Calculated properties

h-TiAl2 | DFT-PBEsol | near-Fermi-level density of states (DOS, window half-width ≈ 0.2 eV) 0.440 states/eV per atom
Sc2AlN3 (scandium aluminum nitride) in No. 164 | DFT-PBE | unit cell dimension a 3.103 Å | c 7.545 Å | crystal density 4.194 g/cm3 | average distance from each atom to its closest neighbor 2.173 Å
Li2TaNbO6 (lithium tantalum niobium oxide) in No. 5, (001)-plane biaxial strain: -1.5% | MACE-MPA-0 (machine-learned potential) | E_strained − E_unstrained 4.089 meV/atom | average in-plane normal stress (+ tensile, − compressive) -3.542 GPa
ordered Mg0.5Cd0.5 in No. 221 | DFT (LDA) (remark: doubtful) | mean carrier speed at the Fermi energy 12.50 10⁵ m/s
SrMn2Si2O7 in No. 63 | DFT-r2SCAN | magnetic moment per atom 0.00 μB per atom
Pb2HfTiO6 in P4mm | DFT-PBE (remark: doubtful) | c 4.315 Å
WSe3 (tungsten selenide) in No. 130 | PET-OMAD-S (machine-learned potential) (remark: doubtful: it relaxed to a cell whose proportions differ from the given one's by over 8%) | frequency of the lowest Γ-point optical mode (negative values denote imaginary frequencies) -29.01 cm⁻¹
ilmenite-type ZnSiO3 in No. 148 | rigid-ion Morse (force field) | Voigt–Reuss–Hill shear modulus 80.98 GPa | polycrystalline Young's modulus (Hill) 213.9 GPa | elastic tensor component C11 378.8 GPa | elastic tensor component C12 166.0 GPa | elastic tensor component C13 83.58 GPa | elastic tensor component C33 376.8 GPa
Ge13Si in No. 160 | rev-vdW-DF2 (remark: doubtful: the gap is so narrow that the bands may be crossed or inverted) | theoretical direct gap E_g,dir 0.049 eV
YTiO3 (yttrium titanium oxide) in No. 167 | DFT-PBE | atomic volume 11.8 Å3/atom; vs expt.: YTiO3 (Pnma): volume 11.47 Å³/atom (127 K, diffraction)
Ta2HfN3 (tantalum hafnium nitride) in No. 174, using the Ta2NbN3 cell parameters | SCAN | theoretical electronic band gap 0.00 eV
B2 RhAl | DFT-PBE | near-Fermi-level density of states (DOS, window half-width ≈ 0.2 eV) 0.285 states/eV per atom | mean carrier speed at the Fermi energy 5.501 10⁵ m/s
InAlN2 in Cm, +1.5% uniaxial strain along [100] | DFT (LDA) | d_max from In to its first coordination shell 2.155 Å | strain averaged over the two transverse directions -0.419 %
GeS in No. 160, (0001)-plane biaxial strain: -1.5% | DFT-r2SCAN (remark: doubtful: it relaxed to a cell whose proportions differ from the given one's by over 8%) | E_strained − E_unstrained 0.385 meV/atom | average in-plane normal stress (+ tensile, − compressive) 0.076 GPa
TiMoN (titanium molybdenum nitride) in No. 119, -1% [001] uniaxial strain | DFT-PBEsol | near-Fermi-level density of states (DOS, window half-width ≈ 0.2 eV) 0.537 states/eV per atom | E_strained − E_unstrained 0.889 meV/atom | uniaxial stress (tension positive) -2.287 GPa
Na-Al-In-Pb compound Na8Al3InPb4 in No. 187 | DFT-PBE | crystal density 4.237 g/cm3 | average distance from each atom to its closest neighbor 3.180 Å | unit cell dimension a 5.186 Å | c 20.34 Å | mean distance between the Al site and its first-shell neighbors 3.253 Å
ordered K0.5Rb0.5H in No. 123 | DFT-PBE | elastic tensor component C13 -3.61 GPa | elastic tensor component C33 50.44 GPa | elastic tensor component C44 2.10 GPa | Hill-averaged Poisson ratio 0.264 | longitudinal sound velocity v_l (polycrystalline) 3.233 km/s | transverse wave speed c_T in a polycrystalline solid 1.831 km/s
Sn2HfTiO6 in Fm-3m | DFT (LDA) | theoretical electronic band gap 1.72 eV
In2B3N5 in No. 5 | PET-MAD-S 1.6 (machine-learned potential) (remark: without LO-TO splitting) | highest phonon wavenumber at q = 0 (without LO–TO splitting) 1206 cm⁻¹
HCl in I4mm, at 3 GPa | rev-vdW-DF2 | theoretical direct gap E_g,dir 5.152 eV
BiTeCl in P63mc, +1.5% biaxial strain in the (0001) plane | PBE+D3(BJ) (remark: without LO-TO splitting) | highest phonon wavenumber at q = 0 (without LO–TO splitting) 188 cm⁻¹
trirutile CoTa2O6, +0.75% [100] uniaxial strain | MACE-MPA-0 (machine-learned potential) | E_strained − E_unstrained 0.261 meV/atom | uniaxial stress (tension positive) 0.955 GPa
RuCo in R-3m, +1.12% shear strain between [11-20] and [0001] | DFT-PBEsol (remark: not the ground state; doubtful) | magnetic moment per atom 0.44 μB per atom
rhombohedral AgBiSe2 in No. 166, +2.4% [11-20] uniaxial strain | DFT-PBEsol | E_strained − E_unstrained 2.534 meV/atom | uniaxial stress (tension positive) 1.416 GPa